Simulation summary

In experiments on unstrained WO3 (P21/c), the smallest direct gap is 3.5 eV (direct optical gap, photoelectrochemical). GW (G0W0@PBE) predicts that orthorhombic tungstia (Cmcm) (shear strain of +4.5% between the [001] and [100] directions) has a calculated smallest direct gap of 2.422 eV.

SCAN predicts that tetragonal FIPb (P4/nmm) has a calculated smallest direct gap of 2.599 eV.

GGA-PBEsol gives monoclinic Ge3N8SiSn2 (Cm) a calculated smallest direct gap of 1.142 eV.

GFN1-xTB (tight binding) predicts that orthorhombic ordered Si0.125Ge0.875 (Pmm2) (shear strain of +1.5% between the [100] and [010] directions) (remark: doubtful: the gap is so narrow that the bands may be crossed or inverted) has a calculated smallest direct gap of 0.061 eV.

As measured, MgZn3O4 (alloy, P63mc) has a band gap of 3.83 eV (film, optical absorption). HSE06@PBE predicts that MgZn3O4 (Amm2) (-2.4% uniaxial strain along [010]) has a calculated smallest direct gap of 2.980 eV.

In the lab, SnO2 (P42/mnm) shows a band gap of 3.6 eV (n-type). GW (G0W0@PBE) predicts that rutile tin(IV) oxide has a calculated smallest direct gap of 2.277 eV.

Experiment gives AlGaO3 (alloy, R-3c) a band gap of 6.45 eV (film, XPS energy-loss onset). PW91 predicts that monoclinic AlGaO3 has a calculated smallest direct gap of 3.101 eV.

HSE06@PBE predicts that tetragonal AlAs3In2 (I-4m2) ((110)-plane biaxial strain: -3.6%) has a calculated smallest direct gap of 0.775 eV.

LDA gives monoclinic Cl6Mg2Zn (C2/m) ((100)-plane biaxial strain: +2%) a calculated smallest direct gap of 4.418 eV.

HSE06 predicts that tetragonal HfO6SnSr2 (I4/m) has a calculated smallest direct gap of 5.994 eV.

GGA-PBEsol gives cubic AlN4Y3 (P-43m) a calculated smallest direct gap of 0.683 eV.

PBE+D3(BJ) predicts that tetragonal S2Se2TeZn5 (I-4m2) has a calculated smallest direct gap of 1.085 eV.